We ran r²SCAN+rVV10 on Zn(N3)2 (space group #14) and found that its atomic volume is 13.3 Å^3/atom. We ran r²SCAN+rVV10 on HgTl6 (space group R-3) and found that its atomic volume is 28.2 Å^3/atom. We ran r²SCANh on Ag6SiO4(SO4) (space group I41/amd) and found that its atomic volume is 13.6 Å^3/atom. Measurements on it find a volume of 13.75 Å³/atom (diffraction). We ran r²SCAN+rVV10 on PbSn (space group #216) and found that its atomic volume is 37.9 Å^3/atom. We ran HSEsol on Bi7Cu16TaO32 (space group C2) and found that its atomic volume is 11.1 Å^3/atom. When 1T-HfSe2 (space group #164) is calculated with optB88-vdW, the atomic volume is 25.5 Å^3/atom. When Zn3(AsO4)2 (space group #14) is calculated with DFT-r2SCAN, the atomic volume is 13.2 Å^3/atom. Measurements on it find a volume of 13.25 Å³/atom (diffraction). When K2MnCl2F4 (space group I4/mmm) is calculated with r²SCAN+U+rVV10, the atomic volume is 20.5 Å^3/atom. When CuC6N4H6 (space group P21/c) is calculated with r²SCAN+rVV10, the atomic volume is 10.0 Å^3/atom. Experiment gives it a volume of 10.61 Å³/atom (123 K, diffraction). We ran DFT-r2SCAN on Ta54S (space group #123) (spin-restricted) and found that its atomic volume is 18.0 Å^3/atom. We ran r²SCAN+rVV10 on Zn2GaO2N (space group #186) and found that its atomic volume is 11.6 Å^3/atom. When SrCu2O3 (space group Cmmm) is calculated with DFT-r2SCAN, the atomic volume is 13.2 Å^3/atom.